DFT results

formula	symmetry	system	method	remark	result	measured
InGaS2Se	Cmc21	sheet, 2 layers	r²SCAN+D3(BJ)-ATM	-	conduction band minimum below the vacuum level 4.53 eV	-
gahnite (Al₂O₄Zn)	-	Ni dopant on an Al site, 1 of 16 replaced	r²SCAN	-	substitution energy E_sub 5.94 eV	-
PPdSr(100) slab	I4₁md, no. 109	6.3-Å-thick slab	LDA	doubtful: it includes the strain energy of another functional's geometry	surface energy per unit area 1.37 J/m2	-
CuMgP(112̄0) slab	P6₃mc, no. 186	7.9-Å-thick slab	PET-MAD-S 1.6 (machine-learned potential)	-	surface energy per unit area 0.97 J/m2	-
reidite (O₄SiZr)	-	Li dopant on a Si site, 1 of 4 replaced	r²SCAN	-	calculated maximum gap around the Fermi energy 3.539 eV; calculated E_LUMO − E_HOMO 0.000 eV	undoped O4SiZr (I41/amd): band gap 7.1 eV (estimate from synchrotron-excited luminescence spectra)
O₄SrW	C2/c, no. 15	Si dopant on a W site, 1 of 4 replaced	MS-B86bl	doubtful: it includes the strain energy of another functional's geometry	substitution energy E_sub 2.74 eV	-
Bi₂CuTi₄	C2/c, no. 15	neutral Bi vacancy, 28-atom simulation cell	r²SCAN+rVV10	-	DOS near E_F (about ±0.4 eV) 1.241 states/eV per atom	-
CdIn₄SSb₄	R3m, no. 160	-	PBEsol	-	C44 17.15 GPa; ν_H 0.306; v_L (polycrystal) 3.555 km s⁻¹; transverse acoustic velocity v_T in polycrystalline form 1.881 km s⁻¹; θ_D from elastic constants 195.6 K	-